Computed values

According to HSE06, AgCsSe (I4/mmm) has a volume per atom of 46.4 Å³ per atom.
At the PBE level, YAuSn (P63mc) shows a volume per atom of 23.9 Å³ per atom. When it is measured, the volume is 22.87 Å³/atom (diffraction).
According to r2SCAN, AlPrSi2 (P-3m1) has a volume per atom of 21.2 Å³ per atom.
According to r2SCAN, FeLi2O2 (R-3m) has a volume per atom of 10.8 Å³ per atom.
According to r2SCAN, InSc (P4/mmm) has a volume per atom of 22.3 Å³ per atom.
According to HSE06, Be3H4F2 (C2) has a volume per atom of 9.1 Å³ per atom.
According to r2SCAN, NaMnPt2O6 (Cmmm) has a volume per atom of 11.2 Å³ per atom.
At the r2SCAN level, As3NaZn4 (R-3m) shows a volume per atom of 20.2 Å³ per atom. Experimentally, it has a volume of 20.61 Å³/atom (200 K, diffraction).
According to r²SCAN+rVV10, Ni2PdBr6 (P2/m) has a volume per atom of 24.8 Å³ per atom.
According to r2SCAN, Al8Fe4V (I4/mmm) has a volume per atom of 13.9 Å³ per atom.
According to r2SCAN, IrPtV6 (Pm-3) has a volume per atom of 13.6 Å³ per atom.
At the r2SCAN level, FeGa3O6 (Cm) shows a volume per atom of 10.8 Å³ per atom.
At the PBE level, MgNd3 (Pm-3m) shows a volume per atom of 32.1 Å³ per atom.
According to PBE, IrO4V (P-421m) has a volume per atom of 10.4 Å³ per atom.
According to r²SCAN+U, F9Fe2Sc (P-3m1) has a volume per atom of 15.0 Å³ per atom.
At the r2SCAN level, LaAlSi (I41md) shows a volume per atom of 23.0 Å³ per atom.
According to r²SCAN+rVV10, CoFeO2(OH)2 (P21/c) has a volume per atom of 7.4 Å³ per atom.
At the r²SCAN+U+rVV10 level, BrClV (Pbcm) shows a volume per atom of 23.5 Å³ per atom.
According to r2SCAN, AcHg2In (Fm-3m) has a volume per atom of 27.8 Å³ per atom.
At the HSEsol level, Pt3Rb2S4 (Fmmm) shows a volume per atom of 24.8 Å³ per atom. In experiments on Pt3Rb2S4 (Fmmm), the volume is 25.59 Å³/atom (diffraction).
At the r2SCAN level, NaSrP (P63/mmc) shows a volume per atom of 25.2 Å³ per atom.
At the r2SCAN level, CoLa6Si3 (Immm) shows a volume per atom of 27.6 Å³ per atom.
At the r²SCAN+rVV10 level, Cl2CuF2K2 (Cmce) shows a volume per atom of 19.4 Å³ per atom.
At the r2SCAN level, CaCoPt2Si2 (Cmmm) shows a volume per atom of 15.6 Å³ per atom.